Computed values

Q: What does vdW-DF-C09 give for rock-salt SnSb [Fm-3m]?
A: The volume is 29.1 Å³ per atom.
In experiments on it, the volume is 28.79 Å³/atom (diffraction).

Q: What does PBEsol give for Al7InAs7P [Cm] (at 4 GPa)?
A: The volume is 22.1 Å³ per atom.

Q: What does Stillinger-Weber (force field) give for ZnCd2Se2Te [P3m1]?
A: The volume is 27.9 Å³ per atom.

Q: What does MACE-MPA-0 (machine-learned potential) give for Mn4MoTi [F-43m] (-1.6% biaxial strain in the (001) plane)?
A: The volume is 12.5 Å³ per atom.

Task: estimate the PBEsol result for Y2ZnSnO6 [C2/m] (at 7.5 GPa).
Answer: volume 11.8 Å³ per atom

Task: estimate the PBEsol result for Zn4HgS2Te3 [Cm] (-0.75% biaxial strain in the (001) plane).
Answer: volume 25.2 Å³ per atom

Task: estimate the HSE06+D3 result for C2MgN2Se2 [P2_1/c] (at 1.5 GPa).
Answer: volume 18.2 Å³ per atom

Q: What does rVV10 give for C2H2N2O [Pnma] (at 2 GPa) (remark: doubtful: it relaxed to a cell whose proportions differ from the given one's by over 8%)?
A: The volume is 9.7 Å³ per atom.

Q: What does PET-OMat-S (machine-learned potential) give for InYBi2O6 [Pc] (+2.4% biaxial strain in the (001) plane)?
A: The volume is 15.5 Å³ per atom.

Q: What does PBEsol give for Zn2Cd2SSe3 [P3m1]?
A: The volume is 24.4 Å³ per atom.

Task: estimate the r2SCAN result for SrPbW2S8 [I-4].
Answer: volume 26.1 Å³ per atom

Q: What does HSE06 give for BaZnO2 (barium zincate) [P3_121]?
A: The volume is 16.9 Å³ per atom.
Experimentally, it has a volume of 16.84 Å³/atom (diffraction).